Simulation summary

Calculations on MnFe2Co (I4/mmm) with PBEsol (remark: doubtful) yield a volume per atom of 10.5 Å3/atom.
With PBEsol, we obtain for Al3InPAsSb2 (Cm) a volume per atom of 26.4 Å3/atom.
Calculations on NbC (Amm2) with PBEsol+DMFT yield a computed energy band gap of 0.00 eV. As measured, NbC (phase not stated) has a band gap of 0 eV (a metal, no gap).
With PBEsol, we obtain for BaIrZnIn (R3m) a lowest zone-center optical phonon frequency (negative if imaginary) of 64.11 cm^-1, a phonon resistivity ρph perpendicular to c at room temperature of 38.81 micro-ohm cm, a c-axis ρe-ph at room temperature of 95.40 micro-ohm cm, a total EPC strength λ of 0.553 and an electronic MFP λe (T = 300 K) of 4.561 nm.
With r2SCAN, we obtain for MgZr4Ag (P4/mmm) an E_f of -0.05 eV/atom.
With r2SCAN, we obtain for FeSi-type RuGe (-0.5% [110] uniaxial strain) (remark: without LO-TO splitting) a highest optical phonon frequency at Γ of 300 cm^-1.
With HSE06, we obtain for Lu2O3 (Pnma) a computed energy band gap of 4.42 eV. When Lu2O3 (Ia-3) is measured, the band gap is 5.79 eV (optical spectra).
Calculations on Lu2AsBi (R-3m) ((0001) biaxial strain, ε∥ = +2.4%, ε⊥ = 0) with CHGNet 0.3.0 (machine-learned potential) (remark: without LO-TO splitting) yield a highest optical phonon frequency at Γ of 138 cm^-1.
Calculations on BeZn4Se2Te3 (Cm) (at 3 GPa) with DD-r2SCANH yield a computed smallest valence-to-conduction band gap at the same k-point of 2.676 eV.
Calculations on SrPb4Se2S3 (Immm) with PBEsol (remark: doubtful) yield a static εr of 94.9.
With PET-OMat-S (machine-learned potential), we obtain for Ti2WIn (P4/mmm) a volume per atom of 17.7 Å3/atom.
Calculations on Hf3ZrV4Sn4 (Amm2) with r2SCAN (remark: doubtful: the cell and its end members may not have kept one structure) yield a mixing energy relative to HfVSn and ZrVSn in the I4/mmm structure of -0.014 meV/atom.
With r2SCAN, we obtain for MoRe8 (I4/mmm) an E_f of 0.22 eV/atom.
Calculations on Cd4SSe3 (Pm) (+1.6% biaxial strain in the (001) plane, other dimensions held) with Stillinger-Weber (force field) yield an energy relative to the unstrained structure of 5.685 meV/atom and an average in-plane stress (tensile positive) of 2.043 GPa.
Calculations on TaIr5Al4 (P4/mmm) with HSE12+SOC yield an average DOS within approximately ±0.2 eV of the Fermi level of 0.154 states/eV per atom.
With SG4, we obtain for Ba5Au2O8 (I4/mmm) a conduction-band effective mass of 0.57 m_0.